DFT results

* AuBe5-type UNi₅: DFT (r2SCAN) formation energy -0.21 eV per atom; vs experimental value: formation enthalpy = -237.2 kJ/mol (295 K, solution calorimetry in liquid aluminium)
* orthorhombic niobium silicide Nb₂Si (No. 70): DFT (r2SCAN) formation energy -0.63 eV per atom
* Ra3Pb2O3 (P4/nmm): r²SCAN+rVV10 formation energy -1.93 eV per atom
* monoclinic barium niobium oxide Ba₇Nb₂₈O₄₃ (No. 10): DFT (r2SCAN) formation energy -2.66 eV per atom
* GeS2 (P21/c): hybrid DFT (HSE06) formation energy -0.41 eV per atom; vs experimental value: GeS2 (phase not stated): formation enthalpy = -125.4 kJ/mol, or -0.4332 eV/atom (298 K)
* orthorhombic zinc indium tin nitride ZnIn₂SnN₄ (No. 31): r²SCAN+rVV10 formation energy -0.14 eV per atom
* trigonal K₂Ba₅Mg₄Mn₈As₁₂ (No. 164): r²SCAN+rVV10 formation energy -0.87 eV per atom
* tetragonal Sc₂ZrTaRu₄ intermetallic (No. 123): DFT (r2SCAN) formation energy -0.70 eV per atom
* rhombohedral lead lutetium bismuth telluride PbLu₆Bi₉Te₂₄ (No. 160): DFT (r2SCAN) formation energy -0.72 eV per atom
* Hf7O11N2 (P1): r²SCAN+rVV10 formation energy -3.49 eV per atom
* triclinic bismuth iridium oxide Bi₂₃IrO₃₆ (No. 1): DFT (r2SCAN) formation energy -1.23 eV per atom
* triclinic KAlSiTeSe₃ (No. 1): r²SCAN+rVV10 formation energy -0.90 eV per atom